Formula  Symmetry  Case  Theory  Remark  Result  measured
TiSSe  -  point defect Fe_Ti in a sheet, 8.33% Fe-doped  DFT-LDA  -  calculated largest energy gap near the Fermi level 0.237 eV; calculated E_LUMO − E_HOMO 0.237 eV  -
scandium tantalate (ScTaO4)  Pc  point defect N_O (site 1 of 4), 12.5% N-doped  PBE0  doubtful  calculated largest energy gap near the Fermi level 2.696 eV  -
RbNa2BO3  Pmmn  point defect H_O (5-fold site), 8.33% H-doped  optB88-vdW  doubtful  calculated largest energy gap near the Fermi level 2.835 eV  -
BaSrTi2O6  R3m  Sn substituting for Ti (site 1 of 2), 1 in 6  GGA-PBE  -  calculated largest energy gap near the Fermi level 2.107 eV; calculated E_LUMO − E_HOMO 2.107 eV  BaSrTi2O6 (alloy, Pm-3m): band gap 3.46 eV (film, optical absorption edge)
cubic STO  Pm-3m  point defect Ti_Sr^{0}, 40 atoms/cell  GGA-PBE  -  calculated largest energy gap near the Fermi level 1.743 eV; calculated E_LUMO − E_HOMO 0.000 eV  undoped SrTiO3 (cubic perovskite, Pm-3m): band gap 3.2 eV
InAl3O6  R3  neutral Al vacancy (site 1 of 3), 40-atom cell  PBE+rVV10L  -  calculated largest energy gap near the Fermi level 3.392 eV; calculated E_LUMO − E_HOMO 0.000 eV  -
wurtzite MgO  P63mc  neutral O interstitial, 36-atom cell  HSE  -  calculated largest energy gap near the Fermi level 4.967 eV; calculated E_LUMO − E_HOMO 4.967 eV  undoped MgO (Fm-3m): band gap 7.8 eV (direct)
TaNbO5  Cm  point defect V_O^{0} (site 2 of 4), 28 atoms/cell  GGA-PBE  -  calculated largest energy gap near the Fermi level 2.099 eV  -
Y2TaNbO8  C2  Hf substituting for Y (site 2 of 2), 1 in 4  DFT-LDA  -  calculated largest energy gap near the Fermi level 3.314 eV; calculated E_LUMO − E_HOMO 0.000 eV  -
Na2Zn3Te4  P-43m  point defect Na_i^{0}, 36 atoms/cell  GGA-PBEsol  doubtful: the cells may differ in a second way, such as a distortion that only some of them made, so their differences needn't come from the stated change  calculated largest energy gap near the Fermi level 0.440 eV  -
InGaSe2  P-6m2  -  HSE06@PBE  -  calculated largest energy gap near the Fermi level 1.147 eV; calculated E_LUMO − E_HOMO 1.147 eV  -
HgZnSeTe  P2  point defect V_Se^{0} (3-fold site), 24 atoms/cell  GGA-PBE  -  calculated largest energy gap near the Fermi level 0.429 eV; calculated E_LUMO − E_HOMO 0.429 eV  -